{"compound": "zinc blende CdS", "space_group": "F-43m", "system": "-0.75% uniaxial strain along [111]", "method": "RPBE", "atomic volume [Å3/atom]": 27.0, "measured": "unstrained CdS (F-43m): volume = 24.81 Å³/atom (diffraction)"}
{"compound": "BiSbSeTe2", "space_group": "R3m", "method": "optB88-vdW", "atomic volume [Å3/atom]": 33.7}
{"compound": "β-Li2SO4", "method": "MACE-MPA-0 (machine-learned potential)", "atomic volume [Å3/atom]": 12.4, "measured": "volume = 11.70 Å³/atom (diffraction)"}
{"compound": "Sb", "space_group": "Im-3m", "method": "PET-OMAD-S (machine-learned potential)", "atomic volume [Å3/atom]": 25.9, "measured": "Sb (R-3m): volume = 29.99 Å³/atom (78 K, diffraction)"}
{"compound": "orthorhombic Sb3O7F", "space_group": "Cmmm", "method": "PET-OMat-S (machine-learned potential)", "atomic volume [Å3/atom]": 12.4}
{"compound": "rhombohedral Li2IrReO6", "space_group": "R3", "system": "-2% biaxial strain in the (0001) plane", "method": "DFT-PBEsol", "atomic volume [Å3/atom]": 9.7}
{"compound": "monoclinic LaYN2", "space_group": "C2/m", "method": "PET-MAD-S 1.6+D3(BJ) (machine-learned potential)", "atomic volume [Å3/atom]": 16.2}
{"compound": "cubic MgLi2", "space_group": "Fd-3m", "system": "+2% biaxial strain in the (001) plane", "method": "DFT (LDA)", "atomic volume [Å3/atom]": 18.9}